compound  symmetry  case  measured  functional  calculated smallest direct gap [eV]
Ag2CuNbTe4  P-42m  -  -  r²SCAN  1.545
ScInAl2N4  R-3m  ε_biax = -3.6% in the (0001) plane  -  r2SCAN+rVV10  2.440
HgTe  P3221  -  HgTe (F-43m): band gap 0.0 eV (300 K)  M08-SO  2.589
Ti3Pt3Pb2Si  P3m1  constrained to the Ti3Pt3Ge2Si lattice  -  MS2  1.302
chalcopyrite CdSiAs2  -  -  band gap 1.55 eV  PBEsol+D3  0.755
GaAl2As3  Cmc2_1  -  -  DFT-LDA  1.232
In2ZrF6  C2/m  ε_[100] = +1%, uniaxial  -  HISS  4.085
Ca3Sn2PbTe6  C2/m  -  -  GW (G₀W₀@r2SCAN)  0.739
ilmenite NaNbO3  -  ε_biax = +1% in the (0001) plane  unstrained NaNbO3 (Pbcm): smallest direct gap 4.45 eV (295 K, spectroscopic ellipsometry)  PBE0  6.363
Sb3AlN3P  P3m1  -  -  PBE0  1.140
ordered AlP0.5As0.5  P3m1  -  -  GGA-PBEsol  1.878
ordered Ge0.5Si0.5C  R3m  under 5 GPa  -  HSE  2.953